Simulation summary

Compound; Space group; Case; Functional; Remark; Result; measured
NiCuIn; P3m1; -; PBEsol; -; "lattice parameter a 4.256 Å; unit cell dimension c 5.278 Å; crystal density 9.507 g/cm^3; nearest-neighbor distance averaged over all atoms 2.573 Å"; -
CoAl2O4; Fd-3m; +3.6% biaxial strain in the (001) plane; rigid-ion Morse (force field); without LO-TO splitting; ω_max(Γ) 909 1/cm; unstrained CoAl2O4 (Fd-3m): highest zone-centre phonon 751 cm⁻¹ (powder, Raman)
YInAl₂O₆; R32; -2% biaxial strain in the (0001) plane; PET-OMAD-S+D3(BJ) (machine-learned potential); -; "elastic strain energy 12.61 meV atom⁻¹; average in-plane stress (tensile positive) -10.57 GPa"; -
TiW₂NbC₄; Pmm2; -; PBE; -; volume 10.9 A^3/atom; -
GeCo; Pm3̄m; no spin; PBE; -; volume 12.4 A^3/atom; -
TiSSe; -; sheet, on the lattice of ZrSSe; PBEsol; -; calculated E_g (direct) 0.269 eV; -
GeSi2N4; R3m; +2.4% uniaxial strain along [1-100]; HSE06@PBE; -; calculated band-gap energy 3.56 eV; -
K₃NaCrCl₆; R3̄m; at 2 GPa; r2SCAN; -; calculated band-gap energy 0.00 eV; -
TiNb; R3̄m; -; PET-MAD-S 1.6 (machine-learned potential); -; energy difference ΔE with respect to the Cmmm ordered configuration 11.51 meV atom⁻¹; -
BaTiSe₃; Amm2; -; PBEsol; -; "crystal density 5.550 g/cm^3; nearest-neighbor distance averaged over all atoms 2.613 Å; lattice parameter a 4.957 Å; lattice constant b 7.080 Å; unit cell dimension c 7.197 Å; average distance from the Se site to the atoms in its nearest-neighbour shell 2.449 Å"; -
SrCu₂Sb₂; P3̄m1; -; r2SCAN; -; "crystal density 6.158 g/cm^3; nearest-neighbor distance averaged over all atoms 2.737 Å; lattice parameter a 4.455 Å; unit cell dimension c 7.190 Å; mean Cu-site bond distance (CN = 4) 2.596 Å"; -
theta-Al₂O₃; -; +1.12% shear strain between [001] and [010]; revTPSS; -; calculated E_g (direct) 4.758 eV; unstrained Al2O3 (sapphire, R-3c): band gap 9.0 eV
ordered PbSe₀.₅Te₀.₅; R3̄m; -; PBE; -; lowest zone-center optical phonon frequency (negative if imaginary) 21.01 1/cm; -
VSSe; -; nanosheet, +1% biaxial strain in its plane; PW91; -; largest local magnetic moment (spin contribution) 0.907 Bohr magnetons; -
LaYAl2O6; R32; -; MACE-MPA-0+D3(BJ) (machine-learned potential); -; lowest zone-center optical phonon frequency (negative if imaginary) -69.05 1/cm; -
Fe2SbPSe6; -; sheet; PBEsol; -; "electronic density of states near the Fermi level (within about 0.2 eV) 0.870 states/eV per atom; spin polarization P close to the Fermi level -76.42 %; largest local magnetic moment (spin contribution) 0.770 Bohr magnetons"; -